Simulation summary

[r2SCAN] InGaS2Se (Cm, #8): bulk modulus = 30 GPa
[HSE06] LuGaSn2 (P4/nmm): bulk modulus = 64 GPa
[rigid-ion Morse (force field)] calcium zirconate (P4/mbm, #127): bulk modulus = 178 GPa; vs observed: CaZrO3 (GdFeO3-type perovskite, Pnma): bulk modulus 154 GPa (isothermal, from high-pressure compression)
[r2SCAN] Zr5C4O (R-3m, #166): bulk modulus = 218 GPa
[r2SCAN] Mg5TaO6 (C2/m, #12) (remark: doubtful: a missing or small moment may come from starting with too little spin, or none): bulk modulus = 160 GPa
[PBEsol] GaSe2 (P1) (remark: doubtful: this method may have relaxed the cell to another structure than the given one): bulk modulus = 27 GPa
[r2SCAN] Pd2P (Cmc2_1, #36): bulk modulus = 149 GPa
[PBEsol] ordered CdSe0.25S0.25Te0.5 (Aem2, #39): bulk modulus = 48 GPa
[r2SCAN] Ca4As2HBr (R-3m): bulk modulus = 31 GPa
[PBEsol] MgAu2CoC (P4/mmm, #123): bulk modulus = 151 GPa
[MACE-MPA-0 (machine-learned potential)] Au2HgSiS3Se (Cm, #8) (remark: doubtful: it relaxed to a cell whose proportions differ from the given one's by over 8%): bulk modulus = 21 GPa
[HSE06+D3(BJ)] tungsten disulfide (R-3m, #166): bulk modulus = 62 GPa; vs observed: WS2 (P63/mmc): bulk modulus 61 GPa
[SevenNet-0 (machine-learned potential)] NaCdPS4 (I-4, #82): bulk modulus = 22 GPa
[SevenNet-l3i5 (machine-learned potential)] CaLaCd (I4mm, #107) (remark: doubtful: it relaxed to a cell whose proportions differ from the given one's by over 8%): bulk modulus = 31 GPa
[PBEsol] monoclinic calcium carbide-II: bulk modulus = 55 GPa; vs observed: CaC2 (CaC2-I, tetragonal, I4/mmm): bulk modulus 62 GPa (powder, in situ high-pressure XRD)
[SevenNet-l3i5 (machine-learned potential)] Hf3Mn3Ru4Ir2 (P4/mmm, #123): bulk modulus = 186 GPa
[MACE-MPA-0 (machine-learned potential)] silver(II) sulfate (I-4, #82) (remark: doubtful: it relaxed to a cell whose proportions differ from the given one's by over 8%): bulk modulus = 16 GPa
[PET-OMat-S (machine-learned potential)] Mn3Pt5 (P4/mmm, #123) (remark: not the ground state): bulk modulus = 159 GPa
[MACE-MPA-0 (machine-learned potential)] Zr2MnRh (Immm): bulk modulus = 127 GPa
[r2SCAN] YPtSn (F-43m, #216): bulk modulus = 102 GPa
[PET-OMat-S (machine-learned potential)] triuranium silicide (I4/mmm, #139), relaxed from Fmmm: bulk modulus = 130 GPa; vs observed: U3Si (I4/mcm): bulk modulus 101.8 GPa
[MACE-MPA-0 (machine-learned potential)] ordered Ge0.5Si0.5O2 (Cmmm, #65), cell parameters taken from SnSiO4: bulk modulus = 103 GPa
[r2SCAN] Sc4CoAu2Ga (R-3m): bulk modulus = 110 GPa
[MACE-MPA-0 (machine-learned potential)] Ba5As2OSe (P4/mmm, #123): bulk modulus = 37 GPa